[DFT (PBE)] U3Cs3Se2S4 (space group C2/m): total magnetic moment per atom = 0.00 μB per atom
[DFT (PBE)] C11b CuHf2: total magnetic moment per atom = 0.00 μB per atom
[r2SCAN+rVV10] vacancy-ordered double perovskite PdCs2I6: total magnetic moment per atom = 0.00 μB per atom
[r2SCAN meta-GGA] NiFeO3 (space group R3): total magnetic moment per atom = 0.40 μB per atom
[HSE06 hybrid DFT] CuKO (space group Cmcm): total magnetic moment per atom = 0.00 μB per atom
[DFT (PBE)] In3Rh4Ce (space group Cmmm): total magnetic moment per atom = 0.00 μB per atom
[r2SCAN+rVV10] MgWTe2Cl2 (space group P3m1): total magnetic moment per atom = 0.00 μB per atom
[r2SCAN+rVV10] RuGaCl7 (space group P-1): total magnetic moment per atom = 0.00 μB per atom
[r2SCAN meta-GGA] SrCs3F5 (space group Amm2): total magnetic moment per atom = 0.00 μB per atom
[r2SCAN meta-GGA] MnCo3B4 (space group Pmm2): total magnetic moment per atom = 0.00 μB per atom; vs measured: Co0.75Mn0.25B (alloy, Pnma): saturation moment per atom 0.2646 μB (VSM)
[r2SCAN+U] Ti2HfKO6 (space group P21) (remark: the magnetic order is undecided): total magnetic moment per atom = 0.00 μB per atom
[r2SCAN meta-GGA] EuCaAs (space group R3m): total magnetic moment per atom = 2.63 μB per atom
[DFT (PBE)] CrWB (space group P-62m): total magnetic moment per atom = 0.00 μB per atom
[r2SCAN meta-GGA] BiLa2As (space group R-3m): total magnetic moment per atom = 0.00 μB per atom
[r2SCAN meta-GGA] IrRh3Gd2 (space group R-3m): total magnetic moment per atom = 2.34 μB per atom
[r2SCAN meta-GGA] La9Cs2S9 (space group I4/mmm): total magnetic moment per atom = 0.07 μB per atom
[r2SCAN meta-GGA] KFeC3N3 (space group R3m): total magnetic moment per atom = 0.00 μB per atom
[r2SCAN+U] Mn2BeO4 (space group Pnma): total magnetic moment per atom = 0.57 μB per atom
[r2SCAN+rVV10] Mn2Li2PN (space group P4mm): total magnetic moment per atom = 0.00 μB per atom
[r2SCAN+rVV10] WMnO5 (space group P-1): total magnetic moment per atom = 0.00 μB per atom
[DFT (PBE)] AlNaI4 (space group F222): total magnetic moment per atom = 0.00 μB per atom
[r2SCAN meta-GGA] KGeRuO5 (space group C2/c): total magnetic moment per atom = 0.00 μB per atom
[r2SCAN meta-GGA] TaInSr2O6 (space group Fm-3m): total magnetic moment per atom = 0.00 μB per atom
[r2SCANh] Cu2S (space group P43212): total magnetic moment per atom = 0.00 μB per atom